DFT results

Task: estimate the WC result for AlBN2 (P3m1) (at 10 GPa).
Answer: volume per atom 7.9 Å³ per atom

Task: estimate the PET-MAD-S 1.6 (machine-learned potential) result for Mo3WO12 (Cm) (-2.4% biaxial strain parallel to (001)).
Answer: volume per atom 13.9 Å³ per atom

Task: estimate the PBEsol result for Mg2CdHgSe4 (I-4).
Answer: volume per atom 27.3 Å³ per atom

Task: estimate the HSEsol result for AuCuCoSn (P3m1) (at 15 GPa).
Answer: volume per atom 14.9 Å³ per atom

Task: estimate the HSE06 result for AlYPd2 (P4/mmm).
Answer: volume per atom 17.8 Å³ per atom

Task: estimate the PET-OMAD-S (machine-learned potential) result for In2GaP3 (I-4m2).
Answer: volume per atom 23.6 Å³ per atom

Task: estimate the AM05 result for SrCaNI (P-3m1) (-1.5% biaxial strain in the (0001) plane).
Answer: volume per atom 23.9 Å³ per atom

Task: estimate the optB88-vdW result for Al5P2As2Bi (R3m).
Answer: volume per atom 24.1 Å³ per atom

Task: estimate the PBEsol result for ZrTi2HfO8 (Cmmm).
Answer: volume per atom 11.4 Å³ per atom

Q: What does optB88-vdW give for HfAuAg2 (I4/mmm)?
A: The volume per atom is 18.2 Å³ per atom.

Task: estimate the SevenNet-l3i5+D3(BJ) (machine-learned potential) result for RbGaSbH (P3m1).
Answer: volume per atom 25.9 Å³ per atom

Q: What does Stillinger-Weber (force field) give for CdHgSTe (R3m) (-1.2% biaxial strain parallel to (10-10))?
A: The volume per atom is 28.7 Å³ per atom.

Q: What does r2SCAN give for Cd4S3Te (Cm)?
A: The volume per atom is 27.6 Å³ per atom.

Q: What does MACE-MPA-0 (machine-learned potential) give for CaScCu2Ga2 (P-3m1)?
A: The volume per atom is 19.0 Å³ per atom.

Q: What does r2SCAN give for SrLaAgGe (F-43m)?
A: The volume per atom is 27.6 Å³ per atom.

In the lab, BiVO4 (Pbcn) shows a volume of 13.51 Å³/atom (diffraction).
Q: What does r2SCAN+D3(BJ)-ATM give for tetragonal scheelite BiVO4 (I41/a)?
A: The volume per atom is 12.6 Å³ per atom.

Task: estimate the PBEsol result for Ca4AsTe2Cl (I4/mmm).
Answer: volume per atom 28.8 Å³ per atom

Q: What does HSE06 give for LaNbAl4 (F-43m)?
A: The volume per atom is 19.1 Å³ per atom.

Q: What does r2SCAN+D3(BJ) give for beryllium telluride (F-43m) (+1.2% biaxial strain parallel to (110))?
A: The volume per atom is 22.6 Å³ per atom.

Q: What does HSE06 give for molybdenum dinitride (P-6m2)?
A: The volume per atom is 9.2 Å³ per atom.

Task: estimate the SevenNet-l3i5 (machine-learned potential) result for Cr2InB2 (Cmmm).
Answer: volume per atom 11.3 Å³ per atom

Task: estimate the r2SCAN result for TiV3CN3 (Pm-3m).
Answer: volume per atom 8.9 Å³ per atom

Task: estimate the HSE06 result for CsTlCu2Br3Cl (P1) (remark: doubtful: it relaxed to a cell whose proportions differ from the given one's by over 8%).
Answer: volume per atom 36.7 Å³ per atom

Task: estimate the r2SCAN result for K2CdSiTe4 (I-42m).
Answer: volume per atom 33.7 Å³ per atom